Simulation summary

According to BEEF-vdW, a film, in (10-11) orientation, of AlP3 (t ≈ 10 Å, outermost Al atoms replaced with In) has an electron affinity (EA) of 4.11 eV.
As measured, undoped CdSnO3 (Pnma) has a band gap of 3.0 eV (powder). According to ωB97X, a Ga substitutional on Sn (GaSn) in orthorhombic perovskite CdSnO3 (sublattice concentration 1/8) (remark: doubtful: the moment doesn't fit the electron count, so bands are partly filled on this k-mesh) has a computed largest Eg near the Fermi energy of 3.147 eV, a computed energy gap between occupied and unoccupied states of 0.000 eV, a net spin magnetisation per cell of 0.750 Bohr magnetons and a largest on-site spin moment of 0.162 Bohr magnetons.
According to r2SCAN+D4, the (110) surface of SrHN (Pnma) (10.4 Å film) has an electron affinity (EA) of 1.29 eV.
At the DFT (r2SCAN) level, the (110) surface of MoCo2Al (Fm-3m) (6.2 Å film) shows a mean distance to the closest neighbouring atom of 2.476 Å, a separation of the film's two opposite outermost atomic planes of 4.295 Å and a smallest interatomic separation of 2.448 Å.